Calculated properties

GGA-PBE predicts that MgAs$_{2}$O$_{4}$ (P2$_{1}$) has a formation energy of -1.66 eV/atom.

r²SCAN gives Cs$_{2}$Mg(TeO$_{3}$)$_{2}$ (R$\bar{3}$m) a magnetic moment of 0.00 μB/atom.

Measurements on HgCN2 (P21/c) find a volume of 15.25 Å³/atom (diffraction). r2SCAN+rVV10 predicts that mercury(II) cyanamide (P2$_{1}$/c) has a volume of 15.0 Å³/atom.

r2SCAN+rVV10 predicts that Cs2OsO4Br2 (R3m) has a formation energy of -1.43 eV/atom.

r2SCAN+U+rVV10 gives Co(OH)$_{3}$ (P2$_{1}$2$_{1}$2$_{1}$) a volume of 6.4 Å³/atom.

GGA-PBE gives VOsIrZn (F-43m) a density of 15.01 g/cm³, an energy above competing phases of 54 meV/atom, a cohesive energy of 5.80 eV/atom and a states at Fermi level of 0.22 per eV per atom.

GGA-PBEsol predicts that Li$_{6}$Sb$_{4}$S$_{9}$ (C2/m) has a magnetic moment of 0.00 μB/atom.

r²SCAN predicts that Cs$_{3}$CuZrS$_{4}$ (P2$_{1}$) has a density of 3.70 g/cm³, an energy above competing phases of 46 meV/atom and a cohesive energy of 4.04 eV/atom.

r²SCAN gives BaMnAs (P4/nmm) a formation energy of -0.87 eV/atom.

r²SCAN predicts that CrBe$_{3}$ (P6$_{3}$/mmc) has a magnetic moment of 0.00 μB/atom.

r2SCAN+rVV10 gives CsGaSn$_{2}$Te$_{6}$ (P1) a volume of 38.0 Å³/atom.

GGA-PBE gives CaNi$_{4}$Pt$_{4}$Al$_{4}$ (I4/mmm) a formation energy of -0.62 eV/atom.

GGA-PBE predicts that CsZnF3 (R-3m) has a magnetic moment of 0.00 μB/atom.

HSE predicts that Li$_{3}$RuO$_{4}$ (P2/c) has a calculated least direct gap of 2.84 eV.

r²SCAN gives rubidium tetracyanoborate (I4$_{1}$/a) a magnetic moment of 0.00 μB/atom.

HSE gives Na$_{4}$CuF$_{6}$ (P$\bar{1}$) a formation energy of -2.55 eV/atom.

PBE+U predicts that FeCrWO$_{6}$ (P$\bar{4}$2$_{1}$m) has a volume of 10.9 Å³/atom.

r²SCAN predicts that LiIrTe2 (R-3m) has a formation energy of -0.51 eV/atom.

r²SCAN predicts that KNbS$_{2}$ (P$\bar{6}$m2) has an energy to give off solid S of 2.42 eV per atom and a mass that the first step gives off as S of 4.1 %.

r²SCAN predicts that BaRh3As2 (P6/mmm) has a density of 8.91 g/cm³, an energy above competing phases of 88 meV/atom, a cohesive energy of 4.71 eV/atom and a states at Fermi level of 0.69 per eV per atom.

GGA-PBE gives cesium strontium bromide (Pnma) a volume of 41.2 Å³/atom.

r²SCAN predicts that Li$_{7}$PaO$_{6}$ (R3) (spin-restricted) has a formation energy of -2.49 eV/atom.

r²SCAN gives lanthanum nickel manganite (Pmma) a density of 7.00 g/cm³, an energy above competing phases of 28 meV/atom and a cohesive energy of 6.09 eV/atom.

r²SCAN gives ZnMnRhO4 (Imma) a formation energy of -1.56 eV/atom.

r2SCAN+rVV10 gives NaYCl4 (P2/c) a volume of 26.6 Å³/atom.

r2SCAN+rVV10 gives CuGa$_{2}$Se$_{3}$Br (Cm) a volume of 24.1 Å³/atom.

HSE gives CsGaS$_{2}$-mC16 a calculated least direct gap of 4.31 eV.

GGA-PBE gives magnesium molybdate (C2/m) a magnetic moment of 0.00 μB/atom.

r²SCAN predicts that NiCoS4 (P21/c) has a volume of 14.8 Å³/atom.

r²SCAN gives Mn$_{4}$FeIr (P4/nmm) a formation energy of -0.19 eV/atom.

r²SCAN gives DyPbRh$_{4}$ (F-43m, No. 216) a density of 12.48 g/cm³, an energy above competing phases of 31 meV/atom and a states at Fermi level of 0.82 per eV per atom.

r²SCAN gives MoSeI (F$\bar{4}$3m) a formation energy of -0.59 eV/atom.